First-principles data

Task: estimate the HSE06 result for cotunnite-type cadmium fluoride (+3% biaxial strain in the (010) plane, other dimensions held).
Answer: average nearest-neighbor distance 2.319 Å, minimum first-shell distance around F 2.313 Å and maximum first-shell F–neighbour separation r$_{max}$ 2.390 Å

Q: What does PET-MAD-S 1.6+D3(BJ) (machine-learned potential) give for AgAu$_{2}$PSe$_{4}$ (space group I$\bar{4}$2m)?
A: The lowest zone-centre optic mode frequency (negative when imaginary) is -33.75 cm^-1.

Task: estimate the PBEsol result for AlIn$_{3}$N$_{2}$Sb$_{2}$ (space group Cm).
Answer: volume per atom 21.9 Å³/atom

Q: What does HISS give for C4H6P10 (space group P21/c)?
A: The calculated direct band gap is 0.790 eV.

Q: What does HSE06 give for Fe$_{3}$MnNi$_{12}$ (space group P4/mmm) (-0.5% uniaxial strain along [110])?
A: The density of states N(E) averaged over approximately E$_{F}$ ± 0.4 eV is 0.172 states/eV per atom, the spin polarisation near the Fermi level is 15.43 % and the largest atomic spin magnetic moment is 3.872 μ_B.

Task: estimate the HSE06 result for Ni6N (space group P-31m).
Answer: density of states N(E) averaged over approximately E$_{F}$ ± 0.2 eV 0.397 states/eV per atom

Task: estimate the PBE0@PBE result for Lu3AlO6 (space group R3) (at 9 GPa).
Answer: calculated direct band gap 7.331 eV

Task: estimate the r²SCAN+rVV10 result for GeMnO$_{4}$ (space group C2/m) (remark: doubtful).
Answer: electron effective mass m* 1.05 mₑ

Q: What does PBEsol give for GeMg$_{4}$O$_{5}$ (space group I4/mmm)?
A: The enthalpy of formation is -2.33 eV per atom.

Task: estimate the GW (G₀W₀@r²SCAN) result for C$_{4}$H$_{5}$NO$_{4}$S (space group P$\bar{1}$).
Answer: calculated direct band gap 6.505 eV

Task: estimate the HSE06 result for H$_{6}$K$_{2}$Pd (space group Fm$\bar{3}$m).
Answer: bulk elastic modulus 16 GPa

Task: estimate the PBEsol result for N$_{2}$TeZr$_{2}$ (space group Immm).
Answer: volume per atom 19.2 Å³/atom

Q: What does PBEsol give for BaIn$_{5}$Ir$_{2}$ (space group Immm)?
A: The volume per atom is 23.4 Å³/atom.

Task: estimate the LDA result for In$_{2}$Nb$_{3}$Zn (space group P4/mmm) (on the lattice of Zr3ZnIn2) (remark: doubtful).
Answer: density of states N(E) averaged over approximately E$_{F}$ ± 0.2 eV 0.496 states/eV per atom

Task: estimate the HSE06+D3 result for Se$_{4}$TeZr (space group C2/m).
Answer: electron effective mass m* 0.17 mₑ

Q: What does r2SCAN give for Al$_{3}$Ni$_{2}$Pt (space group P3m1)?
A: The density of states N(E) averaged over approximately E$_{F}$ ± 0.2 eV is 0.462 states/eV per atom.

Q: What does rev-vdW-DF2 give for PtS$_{2}$Te$_{2}$V (space group P2/m)?
A: The ⟨d⟩ from the V site to its 4 NNs is 2.374 Å.

Task: estimate the LDA result for rhombohedral KNbO3 (space group R3m) (-4.5% biaxial strain in the (11-20) plane).
Answer: calculated direct band gap 2.736 eV

Q: What does PET-OMat-S (machine-learned potential) give for AgAuCu$_{3}$In (space group P$\bar{3}$m1) (P-3m1 order with 0% unlike pairs)?
A: The volume per atom is 15.5 Å³/atom.

Task: estimate the MS-B86bl result for Ca3SiO (space group Imma) (-2% uniaxial strain along [100]).
Answer: calculated energy gap 0.44 eV
Experimentally, unstrained Ca3SiO (Imma) has a band gap of 0.87 eV (powder, diffuse reflectance).

Q: What does PBEsol+U give for CrVO4-type O$_{4}$PV (space group Cmcm) (spins up-down-up-down)?
A: The net magnetic moment μ is 0.00 Bohr magnetons per atom.

Q: What does HISS give for carbon dioxide phase III (at 1 GPa)?
A: The calculated energy gap is 9.43 eV.

Task: estimate the PBEsol result for AlGa (space group R$\bar{3}$m) (-0.5% biaxial strain in the (0001) plane) (remark: doubtful: the k-mesh, or the interpolation on it, may be too coarse).
Answer: lowest zone-centre optic mode frequency (negative when imaginary) 91.76 cm^-1

Task: estimate the PBEsol result for Sr2In6Ge (space group P-3m1).
Answer: enthalpy of formation -0.32 eV per atom